Calculated properties

[r²SCAN] CdPbTe2 (No. 166), bismuth-for-tellurium substitution, 1-in-14 replacement (remark: doubtful: it includes the strain energy of another functional's geometry): ΔE_sub = 1.5 eV
[PET-MAD-S 1.6 (machine-learned potential)] CaF4Mg (No. 123): alloy formation enthalpy from the Fm-3m parent compounds CaF2 and MgF2 = 44.55 meV atom⁻¹
[GGA-PBEsol] wurtzite MgO (P63mc), (11-20) surface, 9.9 Å film: ionisation energy = 5.7 eV [experiment: MgO (Fm-3m): ionisation energy 6.7 eV (MIES)]
[GGA-PBE] Al2Si2Sr (11-20) (No. 164), thickness t = 6.3 Å: DOS near EF (about ±0.2 eV) = 0.241 states/eV per atom
[PBE+D3(BJ)] 4H-tin disulfide, freestanding sheet, 2 layers thick: orientationally averaged effective hole mass (harmonic average) = 0.475 mₑ
[GGA-PBEsol] Co4PdPt3 (No. 47): bulk modulus = 243 GPa
[GGA-PBEsol] GaP (gallium phosphide), (110) face, thickness t = 5.8 Å: E_vac − E_CBM = 5.1 eV [experiment: electron affinity 3.45 eV (single crystal, (110) face, cleaved surface, approximate preliminary value, photoemission)]
[PBEsol+D3(BJ)] 14H-cadmium iodide, freestanding sheet, 1-layer: theoretical minimum direct energy gap = 2.804 eV [experiment: CdI2 (P63mc): smallest direct gap 3.8 eV (at an unstated temperature, by optical reflectivity, on a single crystal)]
[GGA-PBEsol] GdN3Y2 (11-20) (No. 164), thickness t = 3.4 Å: E_vac − E_CBM = 1.9 eV
[r²SCAN] MnS2Zn (No. 8): largest on-site spin moment = 4.087 μ_B
[MS2] C3Ge2Si5 (No. 44), gallium-for-silicon substitution (site 3 of 3), doped with 20% gallium (remark: doubtful): DOS near EF (about ±0.4 eV) = 0.071 states/eV per atom
[LDA] C2SiTi (No. 156), nitrogen-for-carbon substitution (next to 1 Si and 3 Ti), ε_biaxial = -1.5%, strain plane (0001) in the ordered-cell basis, doping level 1/16 (remark: doubtful: it includes the strain energy of another functional's geometry): ΔE_sub = -3.3 eV
[LDA] t-zirconia (100), thickness t = 7.2 Å: theoretical minimum direct energy gap = 3.411 eV [experiment: ZrO2 (tetragonal, P42/nmc): smallest direct gap 5.87 eV (film, nanostructure, 5 nm layers in Al2O3 nanolaminate, Al2O3 absorption subtracted, optical transmission and reflection)]
[rVV10] shandite-type Co3In2S2, neutral interstitial hydrogen, relative to the pure elements, supercell of 28 atoms (remark: doubtful: it includes the strain energy of another functional's geometry): energy of formation = 0.4 eV
[vdW-DF2] Fe3Ni2 (0001) (No. 166), thickness t = 4.0 Å: work function φ = 4.6 eV
[r²SCAN] HfZrN2 (Pm), C substituting for N (site 2 of 6), 8.33% C: DOS near EF (about ±0.4 eV) = 0.291 states/eV per atom